First-principles data

DFT (LDA) run on monoclinic ordered GeS0.5Se0.5 in P2_1/m, No. 11, freestanding sheet, thickness of 3 layers finished: ionization energy = 4.63 eV; vs experimental value: GeS0.5Se0.5 (alloy, Pnma): ionisation energy = 5.6 eV (XPS)
DFT-PBE run on germanium oxide, slab model of the (001) surface, about 11 Å thick, with selenium in place of the outermost oxygen finished: calculated band gap = 1.22 eV
DFT-PBE run on rhombohedral CuMn(11-20) slab in R-3m, No. 166, d_slab = 9.0 Å (remark: not the ground state) finished: density of states within about 0.2 eV of the Fermi level = 0.825 states/eV per atom, spin polarisation near the Fermi level = -49.50 %, largest spin moment on one atom = 3.868 μB
DFT-PBE run on fergusonite YNbO4 in C2/c, N substituting for O (3-fold site), 12.5% N finished: net spin moment of the cell = 1 μB, largest spin moment on one atom = 0.253 μB
DFT-r2SCAN run on hexagonal cadmium(II) sulfide in P6_3mc, No. 186, Se_S (site 2 of 4), site fraction 1/24 (remark: doubtful: it includes the strain energy of another functional's geometry) finished: substitution energy = 0.16 eV
DFT-PBE run on trigonal ordered InAs0.5Sb0.5 in P3m1, No. 156, In_As[0], 36-atom supercell, elemental reference states finished: formation energy = 1.64 eV
PET-OMAD-S (machine-learned potential) run on AlGa3N2P2 in P3m1, neutral Al-on-Ga antisite (site 1 of 3), under +2.4% of biaxial strain in the (0001) plane, 32-atom cell, from the pure elements finished: formation energy = -1.09 eV
DFT-r2SCAN run on hexagonal ordered Ta0.5Nb0.5C in P-6m2, No. 187 finished: density of states within about 0.4 eV of the Fermi level = 0.377 states/eV per atom